Q: What does DFT-r2SCAN give for tetragonal W4Ta3 (#139)?
A: The bulk modulus B0 is 265 GPa.

Task: estimate the DFT-r2SCAN result for cubic Si3As4 (#215).
Answer: bulk modulus B0 66 GPa

Q: What does DFT-r2SCAN give for YInN2 (Pna21)?
A: The bulk modulus B0 is 113 GPa.

Task: estimate the DFT-r2SCAN result for monoclinic Al6Fe5Mn (#12).
Answer: bulk modulus B0 112 GPa

Task: estimate the DFT-r2SCAN result for orthorhombic MoTiAs2 (#26).
Answer: bulk modulus B0 143 GPa

Task: estimate the r2SCAN+rVV10 result for AgCuHgGeSe4 (I-4).
Answer: bulk modulus B0 59 GPa

Q: What does DFT-r2SCAN give for tetragonal MnLi2SiS4 (#82)?
A: The bulk modulus B0 is 45 GPa.

Q: What does DFT-r2SCAN give for ScV5Ge5 (C2/m)?
A: The bulk modulus B0 is 120 GPa.

Q: What does DFT-r2SCAN give for LaRhCu (Pnma)?
A: The bulk modulus B0 is 94 GPa.

Task: estimate the DFT-r2SCAN result for alpha-iron(III) fluoride.
Answer: bulk modulus B0 24 GPa
Measurements on it find a bulk modulus of 14 GPa (time-of-flight neutron powder diffraction to 8.28 GPa).

Task: estimate the DFT-r2SCAN result for B11 AgTi.
Answer: bulk modulus B0 120 GPa

Task: estimate the DFT-r2SCAN result for orthorhombic Ga2Mg3Y (#71).
Answer: bulk modulus B0 54 GPa

Q: What does DFT-r2SCAN give for orthorhombic Sc2SeS2 (#71)?
A: The bulk modulus B0 is 61 GPa.

Task: estimate the r2SCAN+rVV10 result for rhombohedral SnP2Se3S3 (#146).
Answer: bulk modulus B0 23 GPa

Task: estimate the DFT-r2SCAN result for Ca2ScNbO6 (P21/c).
Answer: bulk modulus B0 166 GPa

Q: What does r2SCAN+U give for delafossite CuRhO2 (R-3m)?
A: The bulk modulus B0 is 180 GPa.

Q: What does DFT-r2SCAN give for orthorhombic Pt6NiMg5 (#71)?
A: The bulk modulus B0 is 149 GPa.

Q: What does DFT-r2SCAN give for monoclinic UCaBa2O6 (#14)?
A: The bulk modulus B0 is 104 GPa.

Task: estimate the DFT-PBEsol result for rhombohedral Ga3O3N (#166).
Answer: bulk modulus B0 202 GPa

Task: estimate the r2SCAN+rVV10 result for double perovskite AgCs2AsCl6.
Answer: bulk modulus B0 35 GPa

Q: What does r2SCAN+rVV10 give for tetragonal Sn2InPd (#123)?
A: The bulk modulus B0 is 77 GPa.

Q: What does DFT-r2SCAN give for tetragonal Sn2AgTh (#139)?
A: The bulk modulus B0 is 80 GPa.

Task: estimate the r2SCAN+rVV10 result for triclinic In5GeSb3Te (#1).
Answer: bulk modulus B0 45 GPa

Q: What does DFT-r2SCAN give for Nb3Si (I-4)?
A: The bulk modulus B0 is 185 GPa.

Q: What does DFT-r2SCAN give for Ba3Sc2WO9 (P-3m1)?
A: The bulk modulus B0 is 143 GPa.

Q: What does DFT-PBEsol give for HfZr4N5 (I4/m)?
A: The bulk modulus B0 is 273 GPa.

Q: What does r2SCAN+rVV10 give for rhombohedral Ag3Cs3As2 (#166)?
A: The bulk modulus B0 is 24 GPa.

Task: estimate the r2SCAN+U result for γ-sodium ferrite.
Answer: bulk modulus B0 72 GPa

Q: What does r2SCAN+rVV10 give for orthorhombic black phosphorus?
A: The bulk modulus B0 is 35 GPa.
In experiments on it, the bulk modulus is 30.4 GPa (black, 298 K, isothermal).

Q: What does DFT-r2SCAN give for CaGe2O5 (Pbam)?
A: The bulk modulus B0 is 167 GPa.

Q: What does DFT-r2SCAN give for tetragonal SnBeAg2S4 (#82)?
A: The bulk modulus B0 is 66 GPa.

Task: estimate the DFT-r2SCAN result for cubic Ni12Mn3Ta (#229).
Answer: bulk modulus B0 194 GPa